First-principles data

AlZn₂AgSe₄ in No. 6 | PET-OMat-S (machine-learned potential) | shear modulus (Hill average): 19.91 GPa | Young's modulus (Hill average): 52.80 GPa | Poisson's ratio (Hill average): 0.326 | longitudinal speed of sound in a polycrystal: 3.973 km/s | transverse speed of sound in a polycrystal: 2.018 km/s | elastic Debye temperature: 231.3 K
CoTiSi in No. 216 | SevenNet-l3i5 (machine-learned potential) | longitudinal speed of sound in a polycrystal: 6.893 km/s | transverse speed of sound in a polycrystal: 2.903 km/s | elastic Debye temperature: 403.6 K
ordered Mg₀.₅Zn₀.₅O in No. 8 | PBE0@PBE | calculated smallest direct gap: 4.390 eV; vs lab value: Mg0.5Zn0.5O (alloy, P63mc): band gap 4.5 eV (film)
PdMnP in No. 129, constrained to the MnNiP lattice | DFT-PBEsol | net moment: 0.63 μB/atom
ordered W₀.₅Mo₀.₅O₂ in No. 38 | rev-vdW-DF2 | lowest optical phonon at the zone centre (negative if imaginary): 196.4 cm⁻¹
La₂AsN in No. 123, under uniaxial strain of -1.2% in the [110] direction | DFT-PBEsol | energy relative to the unstrained cell: 1.859 meV/atom | uniaxial stress, positive in tension: -2.121 GPa
gamma-MgH2 in Pbcn, -1.6% uniaxial strain along [010] | DFT-HSE06 | calculated band gap: 4.65 eV
Au₂Ni₃Ti in No. 65 | DFT-PBEsol | bulk modulus: 199 GPa
Cu3NbS3Se in R3m | PET-OMat-S (machine-learned potential) | bulk modulus: 39 GPa
Sc₆SnTe₁₀ in No. 166, (0001) in-plane biaxial strain of +1.5% | r2SCAN+D3(BJ) | energy relative to the unstrained cell: 3.583 meV/atom | mean in-plane stress, positive in tension: 1.243 GPa
Ga2Al3InN6 in P1 | TASK | calculated smallest direct gap: 3.346 eV
CrInFCl₂ in No. 123, moments aligned in the same direction | DFT-r2SCAN | calculated band gap: 0.00 eV
Cu₁₁Ir in No. 12 | BLYP | density of states within about 0.4 eV of the Fermi level: 0.386 states/eV per atom
Hf₅Se₄ in No. 87, constrained to the Hf₅Te₄ lattice | DFT-r2SCAN | density of states within about 0.2 eV of the Fermi level: 0.638 states/eV per atom
CuMn₄Ti₅ in No. 123 | MACE-MPA-0 (machine-learned potential) | shear modulus (Hill average): 58.34 GPa | Young's modulus (Hill average): 154.5 GPa | elastic constant C11: 266.0 GPa | elastic constant C12: 90.23 GPa | elastic constant C13: 103.2 GPa | elastic constant C33: 199.0 GPa
ordered In₀.₆Al₀.₄P₀.₆Sb₀.₄ in No. 44, uniaxial strain ∥ [100]: +1%, transverse dimensions constant | evGW0@r2SCAN | calculated band gap: 1.15 eV
Pb₂SiC in No. 160 | HISS | volume: 21.3 Å³/atom
In₂Si₂P₃Br₃, atomically thin sheet, constrained to the Al₂Si₂P₃Br₃ lattice | DFT-PBEsol (remark: doubtful) | electron affinity: 4.25 eV
Al₂Ga₅Sb₇ in No. 119, under uniaxial strain of +2.4% in the [001] direction | DFT-r2SCAN | mean electron mass: 0.04 m_e
Ag₆La₂Ca in No. 191, under uniaxial strain of -1.6% in the [11-20] direction | DFT-PBEsol | volume: 23.1 Å³/atom
Ga₂Ni₃Co₃Nb₄ in No. 6 | PET-OMat-S (machine-learned potential) | shear modulus (Hill average): 85.29 GPa | Young's modulus (Hill average): 221.5 GPa | Poisson's ratio (Hill average): 0.299 | longitudinal speed of sound in a polycrystal: 5.776 km/s | transverse speed of sound in a polycrystal: 3.095 km/s | elastic Debye temperature: 432.9 K
CrAs₂ (chromium diarsenide) in No. 34, at 7.5 GPa | N12 | volume: 15.1 Å³/atom
Pt₅Mo₃ in No. 55 | SevenNet-0 (machine-learned potential) | energy of formation: -0.34 eV/atom
U₃O₈ (triuranium octoxide) in No. 65, (010) in-plane biaxial strain of +2.25% | PBEsol+SOC (remark: doubtful) | density of states within about 0.4 eV of the Fermi level: 0.964 states/eV per atom | largest spin moment on one atom: 0.468 μB | largest orbital moment on one atom, in size: 0.734 μB